First-principles data

Compound  Space group  Case  observed  Theory  Remark  E_vac − E_VBM [eV]
(010) Ag₂SiTe₃ surface  Cmc2₁  7.6 Å thick  -  mTASK  -  5.18
Ba2CaMoO6  C2/m  (010) surface, 11.7 Å film  -  HLE17  -  6.41
YI3  -  Hf substituting for Y in a sheet, 1 in 8  -  LDA  -  4.10
(110) LaInPo₂ surface  Amm2  9.7 Å thick  -  r2SCAN  -  3.76
(001) YGaF₆ surface  Fm3̄m  8.1 Å thick  -  HISS  -  11.56
(010) ordered CdSe₀.₂Te₀.₈ surface  Imm2  11.3 Å thick  -  HSE06  -  5.78
(112̄0) Pb₄SnSSe₄ surface  R3m  8.5 Å thick  -  TASK  -  4.48
PtS₂  R3̄m  two-dimensional crystal, 1L  -  rev-vdW-DF2  -  6.56
2H-WS2  P63/mmc  sheet, 3 layers  WS2 (R3m): ionisation energy = 5.74 eV (film, 1 layer)  rev-vdW-DF2  -  5.43
(0001) Ag₂ZrCl₆ surface  R3̄  17.5 Å thick  -  PBEsol  -  6.71
(010) K₂HSBr surface  P2₁/m  7.2 Å thick  -  HSE12s  -  5.52
Hf₃PtS₈  P2/m  two-dimensional crystal, 2 layers thick  -  optB88-vdW  -  6.61
(010) In₂Ga₃N₃As₂ surface  Cm  7.2 Å thick  -  HSE06  -  5.50
Hf₂ZrSn₂S₁₀  Cm  two-dimensional crystal, 2 layers thick  -  LDA  -  6.72
orthorhombic ZnGeN2  Pna21  (010) surface, 12.8 Å film  -  vdW-DF-cx  -  5.92
In2Te5(II)  C2/c  sheet, 1 layer  -  MS-PBEl  -  5.08
RbSnCl3  P21/m  (100) surface, 5.5 Å film  -  r2SCAN+D3(BJ)-ATM  -  6.76
(110) NaCl-type GaN surface  -  7.5 Å thick  GaN (P63mc): ionisation energy = 7.5 eV (p-type; sum of electron affinity and band gap)  HSE06  -  5.05
(112̄0) RbLiRuF₆ surface  P312  7.9 Å thick  -  r2SCAN+rVV10  -  6.14
(112̄0) Zn₃S₂Se surface  P3m1  5.8 Å thick  -  HSE06@PBE  -  6.67
(110) RuAsSe surface  P2₁/c  8.2 Å thick  -  PBEsol  -  4.95
(100) AlZrTaO₆ surface  P4₂nm  4.7 Å thick  -  HSE06  -  8.75
(101) BaAl₂Te₄ surface  P4/nbm  10.5 Å thick  -  HSE06  doubtful: the cells may differ in a second way, such as a distortion that only some of them made, so their differences needn't come from the stated change  5.75
(100) KNaNbOF₅ surface  P4/nmm  6.0 Å thick  -  PBEsol  -  8.03
AsP₃  -  Te on the As site (TeAs) in a sheet, 1/12 substitution  -  HSE12s  doubtful  5.53
(010) Sn₅S₆ surface  C2/m  11.2 Å thick  -  r2SCAN  -  5.08
(010) CdSbO₂Cl surface  P2₁/m  10.0 Å thick  -  r2SCAN  -  6.09
GaGe2Sb  I-42d  (110) surface, 4.2 Å film  -  r2SCAN  -  4.81
(110) InAlAsSb surface  Pmn2₁  15.0 Å thick  -  LDA  -  5.01
(010) Fr₂Zn₂Te₃ surface  C2/m  4.5 Å thick  -  PBEsol  doubtful: the cells may differ in a second way, such as a distortion that only some of them made, so their differences needn't come from the stated change  4.39
(101) HfGeO₄ surface  I4₁/a  13.2 Å thick  -  r2SCAN  -  6.46
Al₂SbBi  -  film with its surfaces parallel to the (110) planes, approximately 9 Å thick, with P on the outermost Bi sites  -  HSE06  -  5.21